DFT results

Within r²SCAN, hexagonal cadmium telluride (wurtzite input cell) is found to have an enthalpy of formation of -0.56 eV atom⁻¹. As measured, CdTe (F-43m) has a formation enthalpy of -93 kJ/mol (298 K, thermochemical tables).
Sn2Si in Imm2 was studied in r²SCAN, where its enthalpy of formation equals 0.12 eV atom⁻¹.
ordered Ge₀.₇₅Si₀.₂₅ in P4̄m2 was studied in r²SCAN, where its enthalpy of formation equals 0.01 eV atom⁻¹.
Within PBE+D3(BJ), VReSe₄ in P6̄m2 is found to have an enthalpy of formation of -0.42 eV atom⁻¹.
GaAl2As3 in P3m1 was studied in PBEsol, where its enthalpy of formation equals -0.39 eV atom⁻¹.
Within PBE+D3(BJ), Sc2OSeTe in R3m is found to have an enthalpy of formation of -2.00 eV atom⁻¹.
Within PBEsol, CuHg₃ in P6₃/mmc is found to have an enthalpy of formation of 0.15 eV atom⁻¹.
Within PET-MAD-S 1.6 (machine-learned potential), Sr2Y2CP2 in P-6m2 is found to have an enthalpy of formation of -0.71 eV atom⁻¹.
stannite-type copper cadmium tin selenide was studied in PBEsol, where its enthalpy of formation equals -0.34 eV atom⁻¹.
W2Mo2Se3Te5 in P3m1 was studied in PET-OMat-S (machine-learned potential) (remark: doubtful: it includes the strain energy of another functional's geometry), where its enthalpy of formation equals -0.31 eV atom⁻¹.
fluorite-type SiO2 in Fm-3m was studied in r²SCAN, where its enthalpy of formation equals -1.71 eV atom⁻¹. Measurements on SiO2 (alpha, P3121) find a formation enthalpy of -910.94 kJ/mol (298 K).
SrPbTi2O6 in P4/mmm was studied in WC (remark: doubtful: it includes the strain energy of another functional's geometry), where its enthalpy of formation equals -2.79 eV atom⁻¹.
Within LDA, Ge₂V₂Te₅ in P3̄m1 is found to have an enthalpy of formation of -0.08 eV atom⁻¹.
Within PET-OMAD-S (machine-learned potential), La₂Sc₂SnSi in I4mm is found to have an enthalpy of formation of -0.62 eV atom⁻¹.
Mn2Pd3Ag3 in I4mm was studied in PBE, where its enthalpy of formation equals -0.11 eV atom⁻¹.
Within MS2, Pb₂HfTiO₆ in Pmm2 (remark: doubtful: it includes the strain energy of another functional's geometry) is found to have an enthalpy of formation of -2.55 eV atom⁻¹.
Within PET-OMAD-S (machine-learned potential), L12 Ag₃In is found to have an enthalpy of formation of -0.05 eV atom⁻¹.
Within r²SCAN, Ge₁₁Si₃ in Cm is found to have an enthalpy of formation of 0.01 eV atom⁻¹.
Within PBEsol, La₂Au₂GeIn in P3m1 (remark: doubtful: it includes the strain energy of another functional's geometry) is found to have an enthalpy of formation of -0.72 eV atom⁻¹.
In₈Te₃Se₃S₂ in Pm was studied in SevenNet-l3i5+D3(BJ) (machine-learned potential), where its enthalpy of formation equals -0.42 eV atom⁻¹.
Sr₂HfRuO₆ in P4/mcc was studied in PBE, where its enthalpy of formation equals -2.59 eV atom⁻¹.
A free-standing 2D crystal of SbI₂ was studied in r²SCAN, where its enthalpy of formation equals 0.03 eV atom⁻¹.
VW2MoSi8 in P4/mmm was studied in PET-OMat-S (machine-learned potential), where its enthalpy of formation equals -0.40 eV atom⁻¹.
Within PBEsol, Ge3Si3N8 in R3 (remark: doubtful: it includes the strain energy of another functional's geometry) is found to have an enthalpy of formation of -0.58 eV atom⁻¹.
Mo₂TiN₃ in P2/m was studied in LDA (remark: doubtful: it includes the strain energy of another functional's geometry), where its enthalpy of formation equals -1.03 eV atom⁻¹.
Within SCAN, TaSi2 in P6/mmm (remark: doubtful: it includes the strain energy of another functional's geometry) is found to have an enthalpy of formation of 0.11 eV atom⁻¹. As measured, TaSi2 (P6222) has a formation enthalpy of -27.9 kcal/mol (298 K).
Within r²SCAN, calcium nitride fluoride (Ca₂NF) in P3̄m1 is found to have an enthalpy of formation of -2.17 eV atom⁻¹.
Within SevenNet-l3i5 (machine-learned potential), magnesium dititanate (MgTi₂O₅) in Pmmn is found to have an enthalpy of formation of -2.86 eV atom⁻¹. In experiments on MgTi2O5 (Cmcm), the formation enthalpy is -2509.3 kJ/mol (298 K, solution calorimetry).
Within r2SCAN+rVV10, Ba₃Ti₂SnO₉ in Cmmm (remark: doubtful: it includes the strain energy of another functional's geometry) is found to have an enthalpy of formation of -3.22 eV atom⁻¹.
Within LDA, Ir2PtNi in P3m1 (remark: doubtful: it includes the strain energy of another functional's geometry) is found to have an enthalpy of formation of 0.09 eV atom⁻¹.
Within PBE, Mg2Pr3NiSn4 in Cmcm is found to have an enthalpy of formation of -0.54 eV atom⁻¹.
SrMg₄Si₃ in P4/mmm was studied in PBE (remark: doubtful: it includes the strain energy of another functional's geometry), where its enthalpy of formation equals -0.29 eV atom⁻¹.